Q: What does DFT-PBEsol give for YTaN2O (C2/m)?
A: The CBM effective mass is 0.44 m_e.

Q: What does DFT-PBEsol give for Mg₂Zn₃S₂Se₃ (Imm2, No. 44) ((010) in-plane biaxial strain of -1%)?
A: The direction-averaged hole mass m_h (harmonic mean) is 0.462 m_e, the ΔE vs. the undeformed cell is 1.544 meV/atom and the average of the two in-plane principal stresses (tension taken as positive) is -1.105 GPa.

Task: estimate the PET-OMat-S (machine-learned potential) result for MnIn₂ (P4/mmm, No. 123) (remark: without LO-TO splitting).
Answer: highest-frequency Γ mode without LO–TO splitting 242 1/cm

Q: What does DFT-PBEsol give for Li₂Ti₇Nb₆O₃₀ (P3, No. 143) ([11̄00] axis strained uniaxially by -3%) (remark: doubtful: the cell isn't fully relaxed)?
A: The CBM effective mass is 2.47 m_e.

Task: estimate the PET-MAD-S 1.6 (machine-learned potential) result for Hg₃CdS₂Se₂ (Cmm2, No. 35).
Answer: ΔH_f -0.4 eV/atom

Task: estimate the r2SCAN+rVV10 result for C₂₁H₁₂OSe₂ (P2/c, No. 13).
Answer: direction-averaged hole mass m_h (harmonic mean) 1.230 m_e

Q: What does DFT (LDA) give for SrGa2P2 (P63/mmc) (remark: doubtful: it includes the strain energy of another functional's geometry)?
A: The ΔH_f is -0.7 eV/atom.

Task: estimate the r2SCAN+rVV10 result for TaMnAu₆ (C2/m, No. 12).
Answer: electronic DOS in a window of about ±0.2 eV centered on the Fermi energy 0.397 states/eV per atom, electron spin polarization in an energy window around E_F -12.93 % and max. atomic spin moment m_s 4.417 Bohr magnetons

Task: estimate the DFT-PBEsol result for Hf₆CoGa₂ (P6̄2m, No. 189) (8 GPa).
Answer: volume per atom 18 A^3/atom

Q: What does DFT (LDA) give for NbRu₃ (I4/mmm, No. 139) ([001] axis strained uniaxially by -2.4%)?
A: The volume per atom is 14 A^3/atom.

Task: estimate the rVV10 result for C₈H₂₄Cl₂CuN₄O₈ (P1̄, No. 2).
Answer: volume per atom 9 A^3/atom
Experimentally, it has a volume of 9.29 Å³/atom (297 K, diffraction).

Q: What does TASK give for C₆H₄BBrO₂ (C2/c, No. 15) ((001) in-plane biaxial strain of -0.75%)?
A: The theoretical lowest direct bandgap is 4.640 eV.

Q: What does MACE-MPA-0 (machine-learned potential) give for Co₆PtPd (P4/mmm, No. 123) ([110] axis strained uniaxially by +2.4%)?
A: The uniaxial stress σ (positive in tension) is 6.039 GPa.

Task: estimate the r2SCAN+rVV10 result for PbNi₂Br₆ (P3̄1m, No. 162).
Answer: C33 23.57 GPa, C44 1.90 GPa, max. atomic spin moment m_s 1.553 Bohr magnetons and ν (Hill average) 0.340

Q: What does DFT-r2SCAN give for Nb₅Mn₄Ni (P4/mmm, No. 123)?
A: The R(589 nm) is 60.40 %, the real refractive index (589 nm) is 4.899, the extinction coefficient k at 589 nm is 3.832, the real refractive index (193 nm) is 0.797 and the extinction coefficient k at 193 nm is 2.851.

Task: estimate the DFT-HSE06 result for SrAu2SnSe4 (I222) (at 2 GPa).
Answer: theoretical lowest direct bandgap 1.321 eV

Q: What does DFT-PBEsol give for CrPt₄ (P1̄, No. 2)?
A: The electronic DOS in a window of about ±0.4 eV centered on the Fermi energy is 1.205 states/eV per atom and the max. atomic spin moment m_s is 2.226 Bohr magnetons.

Q: What does v2-sregTM give for VIr₄Pd₃ (I4/mmm, No. 139) (at the lattice parameters of VIr₄Ni₃)?
A: The theoretical band-gap energy is 0.0 eV.

Q: What does DFT-HSE06 give for LiYbSe₂ (R3̄m, No. 166)?
A: The Debye temperature from elastic constants is 251.8 K.

Q: What does OFR2 give for NiSe₂ (Pa3̄, No. 205)?
A: The electronic DOS in a window of about ±0.4 eV centered on the Fermi energy is 0.663 states/eV per atom.

Q: What does DFT-HSE06 give for La₂NiZrO₆ (R3̄, No. 148) (remark: not the ground state)?
A: The theoretical band-gap energy is 5.0 eV.

Q: What does DFT-PBEsol give for Ca₂LaYIn₄Si₄ (C2/m, No. 12)?
A: The Debye temperature from elastic constants is 296.8 K.

Task: estimate the MACE-MPA-0 (machine-learned potential) result for NbRuFeIn (F4̄3m, No. 216) (+3% (001) biaxial strain, out-of-plane dimension fixed).
Answer: ΔE vs. the undeformed cell 32.15 meV/atom and average of the two in-plane principal stresses (tension taken as positive) 9.972 GPa

Q: What does DFT-r2SCAN give for HgMn3Se3Te (P3m1) (spins ferromagnetic)?
A: The volume per atom is 28 A^3/atom.

Q: What does MACE-MPA-0 (machine-learned potential) give for AgCuInTe₃ (Cm, No. 8) (remark: without LO-TO splitting)?
A: The highest-frequency Γ mode without LO–TO splitting is 164 1/cm.

Q: What does MACE-MPA-0 (machine-learned potential) give for Nb₃Ru₂Mo₄ (P3̄m1, No. 164)?
A: The shear modulus (VRH average) is 76.49 GPa, the E_VRH is 210.0 GPa, the C11 is 375.6 GPa, the C12 is 214.8 GPa, the C13 is 233.9 GPa and the C33 is 354.3 GPa.

Task: estimate the DFT-r2SCAN result for Fe2Pd3Ni3 (Pmmm).
Answer: theoretical band-gap energy 0.0 eV

Task: estimate the DFT-PBEsol result for MnCoFe2 (P4/mmm) (+1.5% uniaxial strain along [001], other dimensions held).
Answer: atomic orbital magnetic moment (most magnetic element) 0.050 Bohr magnetons and uniaxial stress σ (positive in tension) 4.544 GPa

Task: estimate the DFT-r2SCAN result for CsNa2Bi (Fm-3m).
Answer: CBM effective mass 0.07 m_e

Q: What does DFT-HSE06 give for Ta₆NiAs₂ (P6̄2m, No. 189)?
A: The theoretical band-gap energy is 0.0 eV.

Q: What does r2SCAN+D3(BJ) give for Zr₂SnTiTe₈ (C2/m, No. 12) ((001) in-plane biaxial strain of +1.5%)?
A: The theoretical band-gap energy is 0.0 eV.

Task: estimate the DFT-r2SCAN result for L12 Cu3Au (Pm-3m).
Answer: electronic DOS in a window of about ±0.2 eV centered on the Fermi energy 0.279 states/eV per atom, shear modulus (VRH average) 53.69 GPa, E_VRH 145.0 GPa, C11 205.9 GPa, C12 138.9 GPa and C44 73.63 GPa
As measured, it has a C11 of 190.7 GPa (fcc, single crystal, ordered), a C12 of 138.3 GPa (fcc, single crystal, ordered) and a C44 of 68 GPa (L1_2, single crystal, 298 K). As measured, Cu3Au (fcc, Fm-3m) has a Young's modulus of 114.74 GPa (polycrystal).